{"formula": "L10 FeNi", "sg": "P4/mmm", "xc": "DFT (PBEsol)", "remark": "without LO-TO splitting", "top zone-centre optical mode [cm^-1]": 300}
{"formula": "TiCuW2", "sg": "R3m", "xc": "PET-OMat-S (machine-learned potential)", "remark": "without LO-TO splitting", "top zone-centre optical mode [cm^-1]": 253}
{"formula": "HfSnSSe3", "sg": "P3m1", "xc": "PBE+D3(BJ)", "remark": "without LO-TO splitting", "top zone-centre optical mode [cm^-1]": 320}
{"formula": "CuBr-IV", "xc": "PBE+D3(BJ)", "remark": "without LO-TO splitting", "top zone-centre optical mode [cm^-1]": 174, "experiment": "CuBr (F-43m): highest zone-centre phonon = 135 cm⁻¹ (77 K, inelastic neutron scattering)"}
{"formula": "ordered Sc0.6Al0.4N", "sg": "I4/mmm", "xc": "PET-OMAD-S (machine-learned potential)", "remark": "without LO-TO splitting", "top zone-centre optical mode [cm^-1]": 778}
{"formula": "HfSnS2Se2", "sg": "P3m1", "xc": "r²SCAN+D3(BJ)", "remark": "without LO-TO splitting", "top zone-centre optical mode [cm^-1]": 332}
{"formula": "Cu2InAlO4", "sg": "P-3m1", "xc": "DFT (PBE)", "remark": "without LO-TO splitting", "top zone-centre optical mode [cm^-1]": 719}
{"formula": "LiCaAgAl", "sg": "F-43m", "case": "at 10 GPa", "xc": "PET-OMAD-S (machine-learned potential)", "remark": "without LO-TO splitting", "top zone-centre optical mode [cm^-1]": 369}
{"formula": "RbCd4P3", "sg": "R-3m", "xc": "DFT (PBEsol)", "remark": "without LO-TO splitting", "top zone-centre optical mode [cm^-1]": 270}
{"formula": "KZnSb", "sg": "P63mc", "case": "lattice parameters set to KSnSb values", "xc": "DFT (PBEsol)", "remark": "without LO-TO splitting", "top zone-centre optical mode [cm^-1]": 225}
{"formula": "ordered Ge1.5Sn1.5N4", "sg": "P-6", "xc": "PET-OMAD-S (machine-learned potential)", "remark": "without LO-TO splitting", "top zone-centre optical mode [cm^-1]": 831}
{"formula": "K3SbTe4", "sg": "I-43m", "xc": "DFT (PBEsol)", "remark": "without LO-TO splitting", "top zone-centre optical mode [cm^-1]": 183}
{"formula": "Ni3Ga", "sg": "Pm-3m", "xc": "DFT (PBE)", "remark": "without LO-TO splitting", "top zone-centre optical mode [cm^-1]": 269}
{"formula": "MgCd2Te3", "sg": "P3m1", "case": "ε_biax = +2% in the (0001) plane", "xc": "DFT (PBEsol)", "remark": "without LO-TO splitting", "top zone-centre optical mode [cm^-1]": 250}
{"formula": "2H-ZnS", "case": "under biaxial strain of -1.5% in the (0001) plane, other dimensions fixed", "xc": "DFT (PBE)", "remark": "without LO-TO splitting", "top zone-centre optical mode [cm^-1]": 333, "experiment": "unstrained ZnS (F-43m): highest zone-centre phonon = 277.5 cm⁻¹ (16 K, Raman scattering)"}
{"formula": "MgCdSSe", "sg": "P3m1", "case": "-2.4% biaxial strain in the (10-10) plane", "xc": "DFT (r2SCAN)", "remark": "without LO-TO splitting", "top zone-centre optical mode [cm^-1]": 317}